KEuPSe4 (space group P21/m, No. 11)
functional: r²SCAN0
theoretical VBM–CBM gap: 2.87 eV
lab value: optical gap 1.88 eV (at an unstated temperature)

CaB3O3(OH)5·4H2O (space group P21/c, No. 14)
functional: r²SCAN+rVV10
orientation-averaged shear modulus G: 14.1 GPa
tensile modulus (isotropic): 37.2 GPa
isotropic Poisson's ratio: 0.319
elastic stiffness coefficient c11: 59.1 GPa
elastic stiffness coefficient c12: 18.5 GPa
elastic stiffness coefficient c13: 24.6 GPa

stannite-type Cu2CdSnSe4
functional: PBE0
theoretical VBM–CBM gap: 1.30 eV
lab value: band gap 0.94 eV (stannite, 300 K, direct, average or recommended value)

rock-salt NaCl (space group Fm-3m, No. 225)
functional: r²SCANh
electronic part of the relative permittivity (ε_el): 2.38
lab value: electronic permittivity 2.25 (NaCl structure, square of refractive index)

L12 Cu3Au (space group Pm-3m)
functional: LAK
a-axis length: 3.818 Å
lab value: a = 3.75 Å (L1_2)

paraelectric SbSI (space group Pnma)
functional: r²SCAN+rVV10
orientation-averaged shear modulus G: 12.3 GPa
tensile modulus (isotropic): 30.9 GPa
isotropic Poisson's ratio: 0.260
elastic stiffness coefficient c11: 32.0 GPa
elastic stiffness coefficient c12: 10.6 GPa
elastic stiffness coefficient c13: 9.4 GPa

vacancy-ordered double perovskite Cs2SnBr6 (space group Fm-3m), on the r2SCAN+rVV10 structure
functional: r²SCAN+rVV10 with independent particles and HSE06's gap, where absorption reaches 1 per μm
theoretical optical gap: 2.77 eV

Heusler Co2FeGe (space group Fm-3m, No. 225)
functional: r²SCAN+D4
ΔH_f: -0.22 eV per atom
lab value: formation enthalpy -46 kJ/mol (give or take 0.022, at 298 K, by direct synthesis calorimetry)

chalcopyrite CuInTe2
functional: HSE06
ΔH_f: -0.43 eV per atom
lab value: formation enthalpy -107.1 kJ/mol

LiMgVO4 (space group Cmcm, No. 63)
functional: BLYP
volume per atom: 11.3 Å³ per atom
lab value: volume 10.80 Å³/atom (293 K, diffraction)

MnPS3 (space group C2/m, No. 12), at the r2SCAN+rVV10 geometry
functional: HSE06
theoretical E_g (direct): 3.00 eV
lab value: optical gap 2.94 eV (with localised transitions between d levels at lower energies, at 5 K)

Zn4Si2O7(OH)2·H2O (space group Imm2, No. 44)
functional: RPBE
elastic stiffness coefficient c33: 109 GPa
elastic stiffness coefficient c44: 17.5 GPa
elastic stiffness coefficient c66: 24.3 GPa

InVO4 (space group Cmcm, No. 63)
functional: r²SCAN+D4, Reuss's bound, as under hydrostatic pressure
incompressibility: 81 GPa
lab value: bulk modulus 69 GPa (powder, synchrotron X-ray diffraction in a diamond-anvil cell)

B2 TlCl
functional: HSE06
ΔH_f: -1.03 eV per atom
lab value: formation enthalpy -204.1 kJ/mol (298 K)

Y2Fe14B (space group P42/mnm)
functional: PBE0
volume per atom: 14.1 Å³ per atom
lab value: volume 13.54 Å³/atom (diffraction)

cubic Dy2O3, geometry optimized with r2SCAN
functional: HSE06
remark: 4f levels left out
theoretical VBM–CBM gap: 5.48 eV
lab value: band gap 5.0 eV